We ran PW91 on the (111) surface of antifluorite Mg2Ge (space group Fm-3m) (11.1 Å film) (remark: doubtful: it includes the strain energy of another functional's geometry) and found that its surface energy per unit area is 0.57 J/m2. When the (110) surface of zinc-blende AlP (space group F-43m) (17.5 Å film) is calculated with PBEsol, the VBM depth below vacuum is 5.70 eV. We ran SevenNet-l3i5 (machine-learned potential) on a neutral Si-on-Pd antisite in PtPdSi2 (space group Pmn21) (32-site supercell, all Δμ = 0 relative to the elemental phases) and found that its defect formation energy is 1.97 eV. When a neutral native Si interstitial in Ge3Si5 (space group Pm) (32-site supercell) is calculated with r2SCAN, the computed largest Eg near the Fermi energy is 0.456 eV and the computed HOMO-LUMO energy gap ΔEHL is 0.000 eV. When a neutral Si vacancy (site 2 of 3) in Ge3Si (space group P3m1) (48-site supercell) is calculated with PBEsol, the average outward breathing displacement of the defect's nearest neighbours is -0.335 Å and the largest atomic shift in the host crystal is 0.641 Å. When a neutral In vacancy (site 2 of 2) in InGa2N3 (space group P3m1) (36-site supercell, all Δμ = 0 relative to the elemental phases) is calculated with SevenNet-l3i5 (machine-learned potential), the defect formation energy is 5.18 eV. When a neutral Si vacancy in NbSiC2 (space group P63mc) (32-site supercell) is calculated with optB88-vdW, the density of states within about 0.4 eV of the Fermi energy is 0.385 states/eV per atom. We ran MACE-MPA-0+D3(BJ) (machine-learned potential) on CdZnO2(0 1 0) (space group Cm) (film 5.1 angstroms in thickness) and found that its surface energy per unit area is 1.03 J/m2. We ran LDA on neutral O at an interstitial site in δ-molybdenum mononitride (space group P63mc) (32-site supercell) and found that its density of states within about 0.4 eV of the Fermi energy is 0.448 states/eV per atom. When the (010) surface of TiSiO4 (space group Cmmm) (12.7 Å film) is calculated with PBE, the mean NN distance is 1.825 Å, the film thickness (nucleus to nucleus) is 12.12 Å and the shortest nearest-neighbor distance is 1.714 Å. When C substituting for As (next to 1 Ga and 3 In) in CuPt-ordered InGaAs2 (space group R3m) (1 in 14) is calculated with MACE-MPA-0 (machine-learned potential), the substitution energy is 2.30 eV. We ran PBE on ScGa2YN4 (space group P-42m) and found that its computed band gap is 1.32 eV. We ran PBEsol on NiTi (space group P21/m) and found that its V/N is 13.2 Å³ per atom. As measured, it has a volume of 13.68 Å³/atom (diffraction). When Ta2VCN2(0 1 0) (space group Amm2) (film 17.8 angstroms in thickness) is calculated with rVV10 (remark: doubtful: it includes the strain energy of another functional's geometry), the surface energy per unit area is 3.64 J/m2. We ran PBE+D3(BJ) on a free-standing 2D crystal of indium monoselenide (space group R3m) (3L) and found that its mean NN distance is 2.656 Å, its z_max − z_min of the atomic positions is 21.97 Å and its mean layer spacing is 8.299 Å. When Al6Sb2PAs3 (space group P31m) is calculated with PET-MAD-S 1.6 (machine-learned potential), the incompressibility is 63 GPa. We ran HSE06@PBE on Zn4S2SeTe(0 1 0) (space group Cm) (film 6.1 angstroms in thickness) and found that its computed band gap is 2.98 eV. When B substituting for Si (site 5 of 11) in PbSi11 (space group P3m1) (1 in 44) is calculated with r2SCAN, the density of states within about 0.4 eV of the Fermi energy is 0.053 states/eV per atom. When CoNi2(0001) (space group P-3m1) (film 6.0 angstroms in thickness) is calculated with PBEsol, the net magnetic moment μ is 1.06 μB/atom. When a sheet of InS (space group C2/m) (3 layers) is calculated with HSE06@PBE, the computed direct gap Eg,dir is 2.556 eV. In the lab, bulk InS (orthorhombic, Pnnm) shows a smallest direct gap of 2.58 eV (single crystal, 10 K, optical absorption). When gallium phosphide(1 1 0) (film 15.6 angstroms in thickness) is calculated with PBE, the VBM depth below vacuum is 5.30 eV. In experiments on it, the ionisation energy is 6.01 eV ((110) face). We ran r2SCAN on Al substituting for Be in BeCo (space group Pm-3m) (1 in 16) and found that its unit cell dimension a is 2.599 Å, its average distance from the dopant site to its 8 nearest neighbors is 2.330 Å and its ΔV_atom/V_atom is 2.973 %. When Ni2SiGe(0 1 0) (space group Pmc21) (film 11.3 angstroms in thickness) is calculated with PBE, the electron work function is 4.36 eV. We ran PBE+D3(BJ) on a Si-on-In substitution (site 3 of 4) in In4Se3S (space group P3m1) (1-in-16 replacement) (remark: doubtful: the moment doesn't fit the electron count, so bands are partly filled on this k-mesh) and found that its computed HOMO-LUMO energy gap ΔEHL is 0.000 eV. We ran vdW-DF-cx on a Ga-on-Sn substitution in TiSnSe4 (space group P3m1) (1-in-4 replacement) (remark: doubtful: it includes the strain energy of another functional's geometry) and found that its substitution energy is 0.14 eV. We ran r2SCAN on a Zr-on-Sc substitution in CsCl-type ScAg (1-in-16 replacement) and found that its unit cell dimension a is 3.421 Å, its average distance from the dopant site to its 8 nearest neighbors is 2.954 Å and its ΔV_atom/V_atom is 0.136 %. When SbAsNb2O8 (space group Pm) is calculated with PBE+D3(BJ), the ρ is 4.670 g/cm^3, the mean NN distance is 1.884 Å, the unit cell dimension a is 6.239 Å, the unit-cell edge length b is 3.936 Å, the c is 7.391 Å and the ∠(a, c) of the conventional cell is 90.28 deg. When the (100) surface of VReSi4 (space group C2/m) (15.3 Å film) is calculated with PBEsol, the density of states within about 0.2 eV of the Fermi energy is 0.428 states/eV per atom. When Cs2PbCdBr6 (space group P4/mmm) is calculated with PET-OMat-S (machine-learned potential), the incompressibility is 21 GPa. We ran PBE on SnGe2STe2 (space group Cm) and found that its V/N is 27.7 Å³ per atom. When a (100) film of InBi (about 10 Å thick, with P for the outermost Bi) is calculated with PBE, the mean NN distance is 2.753 Å, the z_max − z_min of the atomic positions is 7.000 Å and the nearest-neighbor distance between a substituted site and the rest of the film is 2.625 Å. When SrMg2As2 (space group P-3m1) (with -3% equibiaxial strain parallel to (0001) in the ordered crystal's frame) is calculated with HSE06, the computed largest Eg near the Fermi energy is 1.944 eV and the computed HOMO-LUMO energy gap ΔEHL is 1.944 eV.